DFT results

PBEsol+U+SOC run on BaMoBiO₆ (P312), at the lattice parameters of BaMoSbO₆ finished: theoretical Eg = 0.00 eV
GGA-PBEsol run on Sr₂CuCoSi₂ (P-4m2) finished: wavenumber of the lowest-lying optical phonon at the Brillouin zone centre (negative if imaginary) = 88.41 cm-1
r2SCAN+D3(BJ) run on W₃MoS₃Se₅ (P3m1), +2% (0001) biaxial strain finished: wavenumber of the lowest-lying optical phonon at the Brillouin zone centre (negative if imaginary) = 16.17 cm-1
r²SCAN run on Ca2AgAuCu2Si4 (C222) finished: density of states N(E) averaged over approximately EF ± 0.4 eV = 0.300 states/eV per atom, frequency of the highest optical mode at Γ in the computed cell = 436.2 cm-1, mixing enthalpy with respect to I-4m2 CaAgCuSi₂ and I-4m2 CaAuCuSi₂ = -0.222 meV/atom
HSE06 run on BaSr₃Pd (I4mm) finished: theoretical Eg = 0.00 eV
GGA-PBEsol run on Au₄Ag₂ZnCd (I4/mmm), +2% uniaxial deformation along [110] (remark: without LO-TO splitting) finished: highest phonon wavenumber at q = 0 (without LO–TO splitting) = 165 cm-1
revTPSS run on TiPt₃ (I4/mmm) finished: ΔEf = -0.82 eV/atom
GGA-PBEsol run on Hf₃P₄ (R-3m) (remark: without LO-TO splitting) finished: highest phonon wavenumber at q = 0 (without LO–TO splitting) = 354 cm-1
TM run on MgGa₂ (R-3m) finished: density of states N(E) averaged over approximately EF ± 0.2 eV = 0.465 states/eV per atom, average Fermi velocity = 9.331 10⁵ m/s
LDA run on NiGa₂Al₆ (P-62m) finished: density of states N(E) averaged over approximately EF ± 0.2 eV = 0.225 states/eV per atom
MACE-MPA-0 (machine-learned potential) run on ZrAgAl (P-6m2) finished: ΔEf = -0.30 eV/atom
SCAN+rVV10 run on InAuNiSn (P3m1) finished: ΔEf = -0.28 eV/atom
HISS run on Mn₂FeSi (F-43m) (remark: not the ground state; doubtful: the cell isn't fully relaxed) finished: density of states N(E) averaged over approximately EF ± 0.2 eV = 0.439 states/eV per atom, spin polarization near EF = -55.99 %, largest on-site spin moment = 4.312 μB
r²SCAN run on Cs2MgI2Cl2 (I4/mmm), -2.25% uniaxial strain along [100], other dimensions held (remark: without LO-TO splitting) finished: highest phonon wavenumber at q = 0 (without LO–TO splitting) = 209 cm-1
WC run on Au₂HgGeS₂Te₂ (Fmm2) finished: density of states N(E) averaged over approximately EF ± 0.2 eV = 0.106 states/eV per atom
PBEsol+D3(BJ) run on NaSr2O6I (R-3) finished: ΔEf = -2.05 eV/atom
LDA run on Zr₃Ga (P6₃/mmc) (remark: without LO-TO splitting) finished: highest phonon wavenumber at q = 0 (without LO–TO splitting) = 232 cm-1
r²SCAN run on hcp Fe, -1.5% (11-20) biaxial strain finished: average volume per atom = 9.7 Å^3/atom [experiment: unstrained Fe (Im-3m): volume = 11.73 Å³/atom (diffraction)]
HSE06+D3 run on CuC2NH2I (P-1) finished: frequency of the highest optical mode at Γ in the computed cell = 3202 cm-1
GGA-PBEsol run on Sn₂AlTaO₆ (R-3) (remark: without LO-TO splitting) finished: highest phonon wavenumber at q = 0 (without LO–TO splitting) = 818 cm-1
SevenNet-0 (machine-learned potential) run on Fe₂NiSi (Imm2) finished: frequency of the highest optical mode at Γ in the computed cell = 334.2 cm-1
r2SCAN+D4 run on AsTe₂ (C2/m) finished: density of states N(E) averaged over approximately EF ± 0.2 eV = 0.357 states/eV per atom
SevenNet-l3i5 (machine-learned potential) run on PdIn₂ (I4/mcm) finished: G_VRH = 15.88 GPa, polycrystalline Young's modulus (Hill) = 44.08 GPa, elastic stiffness coefficient c11 = 94.98 GPa, elastic stiffness coefficient c12 = 69.77 GPa, elastic stiffness coefficient c13 = 48.58 GPa, elastic stiffness coefficient c33 = 78.93 GPa
PET-OMAD-S (machine-learned potential) run on AlB2-type HfB₂, -1.5% uniaxial deformation along [11-20] (remark: without LO-TO splitting) finished: highest phonon wavenumber at q = 0 (without LO–TO splitting) = 801 cm-1
PBEsol+SOC run on α-Sr₂VO₄ (I4/mmm) finished: net spin moment = 0.12 μB/atom
PET-OMat-S (machine-learned potential) run on HfTaSi (Ima2) finished: incompressibility = 171 GPa
HISS run on Zr₈HfTiGa₂ (I4/mmm) finished: theoretical Eg = 0.00 eV
GW (G₀W₀@r2SCAN) run on BaSrAgBi (F-43m) finished: theoretical lowest direct bandgap = 0.812 eV
PET-OMat-S (machine-learned potential) run on Zr₄InAl (P-6m2) finished: ΔEf = -0.30 eV/atom
r2SCAN+D3(BJ)-ATM run on CaNbSbO6 (Cm) finished: one-third of the trace of the high-frequency dielectric tensor = 3.763, orientationally averaged refractive index in the long-wavelength limit = 1.940
GGA-PBEsol run on β-Sn (I4₁/amd), +2.4% (100) biaxial strain finished: EPC constant λ = 0.924, electron MFP at 300 K = 7.943 nm [experiment: unstrained Sn (I41/amd): electron–phonon coupling constant = 0.72 (tunnelling)]
r²SCAN run on Sr₅AsP₇ (Cm) finished: unit cell dimension a = 7.291 Å, unit cell dimension b = 12.49 Å, lattice constant c = 7.883 Å, volumetric mass density = 3.550 g/cm3, mean distance to the closest neighbouring atom = 2.528 Å, angle β between the conventional lattice vectors a and c = 108.1 °